Calculated properties

Task: estimate the r²SCAN+rVV10 result for germania [Pna2_1, #33] (+1% uniaxial strain along [100]).
Answer: atomic volume 15 Å3/atom
Measurements on unstrained GeO2 (P42/mnm) find a volume of 9.23 Å³/atom (diffraction).

Task: estimate the HISS result for PbGeO4 [P-42_1m, #113].
Answer: atomic volume 11 Å3/atom

Task: estimate the LDA result for MgZnSeS [Pna21].
Answer: atomic volume 22 Å3/atom

Q: What does r²SCAN give for dhcp palladium (-1.6% uniaxial strain along [11-20])?
A: The atomic volume is 15 Å3/atom.
In experiments on unstrained Pd (Fm-3m), the volume is 14.75 Å³/atom (diffraction).

Task: estimate the PET-OMat-S (machine-learned potential) result for intermetallic TiPt2 [I4/mmm, #139].
Answer: atomic volume 16 Å3/atom

Q: What does PET-OMat-S (machine-learned potential) give for MgAgAlTe3 (magnesium silver aluminum telluride) [Cm, #8]?
A: The atomic volume is 33 Å3/atom.

Task: estimate the PBEsol result for Ti6Al2N (titanium aluminum nitride) [P-3m1, #164].
Answer: atomic volume 15 Å3/atom

Q: What does r²SCAN-L give for Yb2AgRu3Si4 (ytterbium silver ruthenium silicide) [C222, #21]?
A: The atomic volume is 17 Å3/atom.

Q: What does PBEsol give for D022 VNi3 [I4/mmm] (-0.75% biaxial strain in the (001) plane)?
A: The atomic volume is 11 Å3/atom.
In the lab, unstrained VNi3 (I4/mmm) shows a volume of 11.31 Å³/atom (diffraction).

Task: estimate the r²SCAN result for gold [I4/mmm, #139] (remark: doubtful: it relaxed to a cell whose proportions differ from the given one's by over 8%).
Answer: atomic volume 18 Å3/atom
Experiment gives Au (Fm-3m) a volume of 16.88 Å³/atom (293 K, diffraction).

Task: estimate the PBEsol result for delafossite CoPdO2 [R-3m, #166] (at 5 GPa).
Answer: atomic volume 10 Å3/atom

Task: estimate the PET-MAD-S 1.6 (machine-learned potential) result for 2H-silver aluminum oxide.
Answer: atomic volume 11 Å3/atom
Experimentally, AgAlO2 (P63/mmc) has a volume of 11.09 Å³/atom (diffraction).